Calculated properties

1. ordered Zr0.5Ti0.5O2 in Cmmm, No. 65: WC average volume per atom 11.5 Å3/atom
2. As1 In1 N1 Sb1 in P3m1, No. 156: LDA average volume per atom 21.8 Å3/atom
3. GeSiO4 in P21, +0.75% biaxial strain in the (001) plane: PBEsol average volume per atom 14.8 Å3/atom
4. Cs2TiCl6 in Fm-3m: r2SCAN average volume per atom 30.5 Å3/atom; vs experiment: volume = 29.64 Å³/atom (diffraction)
5. Hf2 Nb1 O8 V1 in Cmm2, No. 35: PBEsol average volume per atom 11.6 Å3/atom
6. ordered Sb0.5P0.5AsAl in I-4m2, No. 119, at 2 GPa: PET-OMAD-S (machine-learned potential) average volume per atom 24.1 Å3/atom
7. Ni3 Pt1 Si4 in Pmc21, No. 26: SevenNet-l3i5 (machine-learned potential) average volume per atom 13.0 Å3/atom
8. ordered PbSe0.5Te0.5 in P4mm, No. 99, ε_[001] = -0.5%, uniaxial: LDA average volume per atom 29.8 Å3/atom
9. In2GaAs3 in Imm2: LDA average volume per atom 25.7 Å3/atom
10. anatase (TiO2), at 6 GPa: Buckingham (force field) average volume per atom 11.0 Å3/atom; vs experiment: TiO2 (I41/amd) at ambient pressure: volume = 11.35 Å³/atom (298 K, diffraction)
11. Al1 Cu1 O6 Ti2 in R3, No. 146, ε_biax = +2.4% in the (0001) plane: r2SCAN average volume per atom 10.1 Å3/atom
12. RbAg3O2 in P-3m1: revPBE average volume per atom 28.1 Å3/atom